r2SCAN predicts that CaLa2InS [P4/mmm, No. 123] has a theoretical band gap of 0.00 eV. In experiments on unstrained MnPd3 (tetragonal, I4/mmm), the ordered moment is 4.1 μB (for Mn, 77 K). LDA predicts that MnPd3 [Pm-3m] (on the lattice of MnNi3) has a density of states within about 0.2 eV of the Fermi level of 1.021 states/eV per atom, a mean Fermi velocity of 3.192 10⁵ m/s, a spin polarisation near the Fermi level of 49.68 % and a largest spin moment on one atom of 3.046 μB. As measured, unstrained CsOsF6 (R-3) has c = 8.12 Å (powder XRD). HSE06 predicts that CsOsF6 [R-3] (-1.5% uniaxial strain along [1-100]) has a lattice constant c of 8.285 Å, a density of 4.660 g/cm³, a mean distance to the nearest neighbour of 2.038 Å, a longest distance from Cs to its first shell of neighbours of 3.403 Å and a mean transverse strain of 0.215 %. LDA gives Ba2HfTaO6 [Fm-3m] a volume of 13.5 Å³ per atom. HISS+SOC gives ordered Mg0.5Hg0.5S0.25Se0.75 [P3m1, No. 156] a theoretical smallest direct gap of 1.275 eV and a hole mass (harmonic mean over directions) of 0.314 m_e. r2SCAN predicts that FeNbO4 [F222, No. 22] has a lattice constant a of 5.453 Å, a lattice constant b of 5.454 Å, a lattice constant c of 9.917 Å, a density of 4.791 g/cm³ and a mean distance to the nearest neighbour of 1.976 Å. r2SCAN predicts that CaAl2SnO6 [R3, No. 146] has a static dielectric constant of 12.0. r2SCAN predicts that Mg6TeS5 [P31m, No. 157] has a mean lattice thermal conductivity at 300 K of 10.65 W/(m K), a lattice thermal conductivity across the c axis at 300 K of 10.21 W/(m K), a lattice thermal conductivity along the c axis at 300 K of 11.52 W/(m K) and a mean lattice thermal conductivity at 300 K with a single isotope of each element of 11.10 W/(m K).